LDA predicts that C$_2$H$_{12}$N$_{12}$O$_4$ (space group #15) (3 GPa) has a calculated lowest direct bandgap of 1.850 eV.
SCAN0 gives Ba1 Mg1 O1 Sb2 Sr2 (space group #107) a calculated lowest direct bandgap of 2.240 eV.
HSE06+D3 predicts that Al2 Mg2 Se5 (space group #164) has a calculated lowest direct bandgap of 2.192 eV and a direction-averaged hole mass m$_h$ (harmonic mean) of 0.658 m₀.
HSE06 predicts that Al1 O6 Si1 Ta1 (space group #102) has a calculated lowest direct bandgap of 4.024 eV.
PBE0 predicts that bromoform (CHBr3) (space group P63) has a calculated lowest direct bandgap of 5.971 eV.
r2SCAN0+SOC predicts that AuTaF6 (space group P42/mcm) (on the lattice of AgTaF6) has a calculated lowest direct bandgap of 4.256 eV.
HSE06 gives Cu1 P1 Pt1 S2 (space group #36) a calculated lowest direct bandgap of 1.269 eV.
HISS+SOC predicts that C12H8AgN5O3 (space group No. 5) (at 3 gigapascals) has a calculated lowest direct bandgap of 3.488 eV.
revPBE0 predicts that AuCl3 (space group P21/c) has a calculated lowest direct bandgap of 3.280 eV and a median optical transition energy of 7.800 eV.
PBEsol predicts that Al3 B1 In1 N5 (space group #160) has a calculated lowest direct bandgap of 1.058 eV.
GLLB-SC gives Hf3 N8 Si3 (space group #146) a calculated lowest direct bandgap of 4.899 eV.
r2SCAN+D3(BJ) gives S1 Sb2 Te2 (space group #10) (-2% axial strain in the [010] direction) a calculated lowest direct bandgap of 0.443 eV.
DD-r2SCANH gives Ge1 Na1 P1 (space group #160) a calculated lowest direct bandgap of 2.427 eV.
r2SCAN+D3(BJ) predicts that C$_{14}$H$_{10}$N$_2$ (space group #14) (2 GPa) has a calculated lowest direct bandgap of 2.668 eV.
r2SCANh predicts that C$_{38}$H$_{22}$ (space group #14) (2 GPa) has a calculated lowest direct bandgap of 1.955 eV.
DD-r2SCANH gives C$_{14}$H$_8$N$_2$ (space group #4) (3 GPa) (remark: doubtful: this method may have relaxed the cell to another structure than the given one) a calculated lowest direct bandgap of 4.109 eV.
LDA predicts that InGaSTe (space group Ima2) (at 1.5 GPa) has a calculated lowest direct bandgap of 0.256 eV.
sX-LDA gives wurtzite CdS (space group P63mc) a calculated lowest direct bandgap of 1.765 eV. When CdS (P63mc) is measured, the band gap is 2.5 eV (wurtzite, bulk).
r2SCAN+D3(BJ) gives C$_{14}$H$_4$S$_{12}$ (space group #2) (under biaxial strain of -3% in the (001) plane) a calculated lowest direct bandgap of 1.100 eV.
HSE06+D3(BJ) gives α-N (space group Pa-3) (-3.6% uniaxial strain along [110], other dimensions held) a calculated lowest direct bandgap of 9.333 eV. When N2 (Pa-3) is measured, the optical gap is 8.5 eV (film, 6 K, VUV absorption).
HSE06 predicts that KYbS2 (space group P63/mmc) (remark: 4f levels left out) has a calculated lowest direct bandgap of 4.165 eV, a Hill shear modulus of 30.93 GPa, a modulus of elasticity (Hill average) of 76.43 GPa, a second-order elastic constant C$_{11}$ of 98.90 GPa, a second-order elastic constant C$_{12}$ of 28.85 GPa and a second-order elastic constant C$_{13}$ of 23.21 GPa.
HSE06 gives Br1 Cs1 F2 (space group #166) a calculated lowest direct bandgap of 4.858 eV.
HSE06 predicts that Sn2GeS6 (space group P-3m1) has a calculated lowest direct bandgap of 1.898 eV.
PBEsol+D3 predicts that carbon tetrafluoride (space group #36) (2 GPa) has a calculated lowest direct bandgap of 10.48 eV.